formula  symmetry  case  method  remark  result  measured
copper indium disulfide  Pna2_1  (010) slab, film thickness 3.9 Å  HSE06  -  nearest-neighbor distance averaged over all atoms 2.303 angstrom; slab thickness d between the centres of the outermost atoms 2.523 angstrom; shortest nearest-neighbor distance 2.234 angstrom  -
PdSrSb  I4_1md  (100) slab, film thickness 6.7 Å  PBEsol  -  workfunction 3.54 eV  -
alpha-AlF3  R-3c  Cl substituting for F, 1 in 24  HSE06  -  computed max. energy gap near E_F 7.992 eV; computed gap between the highest occupied and lowest unoccupied levels 7.992 eV  undoped AlF3 (R-3c): band gap 11.0 eV (approximate value)
BiSbSeTe2  -  2D sheet  PBEsol  doubtful  ionization potential 5.14 eV  -
NbGaF6  Fm-3m  -  PET-MAD-S 1.6 (machine-learned potential)  -  minimum optical phonon frequency ω_min at the Γ point (imaginary modes negative) -37.72 1/cm  -
BiLa14Mg  P4/mmm  Va_La⁰ (site 2 of 5), cell size N_atoms = 32  HSE06  -  D(E) averaged from about 0.4 eV below to about 0.4 eV above E_F 1.132 states/eV per atom  -
ZrFeSb  P63mc  -  PET-OMat-S (machine-learned potential)  -  compression modulus 121 GPa  -
Hg6BeMgS8  F-43m  -  HSE06  -  CBM effective mass 0.14 m_e  -
AgAlS2  P3m1  Co substituting for Ag, 25% Co  DD-RSH-CAM  -  computed max. energy gap near E_F 2.089 eV; computed gap between the highest occupied and lowest unoccupied levels 2.089 eV; total spin moment per cell 2 μB; maximum local spin moment 1.990 μB  undoped AgAlS2 (I-42d): band gap 3.13 eV (single crystal, room-temperature gap)
Cs2GeF2Cl4  I4/mmm  -  PET-MAD-S 1.6 (machine-learned potential)  -  C44 6.34 GPa; Poisson's ratio from the Hill-averaged bulk and shear moduli 0.279; isotropic aggregate V_P 2.473 km s⁻¹; v_t (polycrystal) 1.370 km s⁻¹; Debye temperature from elastic constants 149.2 K  -
Ga2InAsSb2  Imm2  Si_As, 11.1% Si doping  PBEsol  -  computed gap between the highest occupied and lowest unoccupied levels 0.000 eV  -
cubic zirconium(III) nitride  -  Ru_Zr, 12.5% Ru doping  LDA  -  D(E) averaged from about 0.4 eV below to about 0.4 eV above E_F 0.380 states/eV per atom  -
Sr2Au2Ge3  P21/m  neutral Au interstitial, 28-atom cell  HSE06  -  D(E) averaged from about 0.4 eV below to about 0.4 eV above E_F 0.260 states/eV per atom  -
W2Nb5  I4/mmm  (100) slab, film thickness 6.4 Å  r²SCAN+SOC  doubtful: it includes the strain energy of another functional's geometry  E_surf 3.09 J/m^2  -
RhMnSrGe2  -  (100) slab, t ≈ 8 Å, outermost Mn atoms replaced with Ti  HISS  -  D(E) averaged from about 0.2 eV below to about 0.2 eV above E_F 0.365 states/eV per atom; near-E_F spin polarization 15.05 %; maximum local spin moment 4.131 μB  -
Al3In2Sb5  I-4m2  -  r2SCAN  -  m_h* (harmonic average over directions) 0.147 m_e  -
BaSn2Te3  C2/c  -  PET-OMat-S (machine-learned potential)  -  polycrystalline shear modulus in the Voigt-Reuss-Hill approximation 12.33 GPa; Hill Young's modulus E_H 31.83 GPa; Poisson's ratio from the Hill-averaged bulk and shear moduli 0.291; isotropic aggregate V_P 2.745 km s⁻¹; v_t (polycrystal) 1.492 km s⁻¹; Debye temperature from elastic constants 147.6 K  -
SnGeTe2  Pmc2_1  2D sheet, 3-layer  rVV10  doubtful  CBM depth below vacuum 3.55 eV  -
SnPb2S2Se  P-3m1  (11-20) slab, film thickness 8.4 Å  HISS  -  computed minimum direct band gap 1.936 eV  -
Sn2AuNi  Pmmn  (001) slab, film thickness 9.0 Å  r²SCAN+rVV10  -  computed band gap 0.00 eV  -
1T-niobium(IV) telluride  -  2D sheet, 4-layer  MVS  -  D(E) averaged from about 0.2 eV below to about 0.2 eV above E_F 0.622 states/eV per atom  -
epsilon-diindium trisulfide  -  Te_In, substituted fraction x = 1/16  PBEsol  -  substitutional energy 2.59 eV  -
scheelite-type zirconium orthogermanate  -  (101) slab, film thickness 13.3 Å  HSE06  -  computed band gap 5.23 eV  -
Fe3Pt2Si2  C2/m  -  r²SCAN+rVV10  -  D(E) averaged from about 0.4 eV below to about 0.4 eV above E_F 0.467 states/eV per atom; near-E_F spin polarization -33.76 %; maximum local spin moment 2.725 μB  -
Zr3Ge2  P4/mbm  Hf substituting for Zr (4-fold site), 1 in 18  PET-OMat-S (machine-learned potential)  -  substitutional energy 0.16 eV  -
Hg5S2Se3  Cm  -  PBEsol  -  formation energy per atom -0.19 eV/atom  -
MnRbCs2O4  Imm2  (100) slab, film thickness 12.5 Å  r²SCAN+rVV10  -  maximum local spin moment 1.539 μB  -
Ta2NbIn2S6  C2  neutral In vacancy, 33-atom cell  HSE06  -  D(E) averaged from about 0.4 eV below to about 0.4 eV above E_F 0.272 states/eV per atom  -
MoZr2Hf2C5  R3m  Va_Zr⁰ (site 2 of 2), cell size N_atoms = 30  PBEsol  -  D(E) averaged from about 0.4 eV below to about 0.4 eV above E_F 0.413 states/eV per atom  -
AlPdZr2  P4/mmm  (110) slab, film thickness 10.6 Å  LDA  doubtful: it includes the strain energy of another functional's geometry  E_surf 1.94 J/m^2  -
ZnSr2O3  Immm  -  HSE06  -  unit cell dimension a 3.480 angstrom; b 3.976 angstrom; c-axis length 12.96 angstrom  -
orthorhombic silicon diarsenide  Pbam  -  rVV10  -  V/N 24.0 Å^3/atom  SiAs2 (Pa-3): volume 18.21 Å³/atom (diffraction)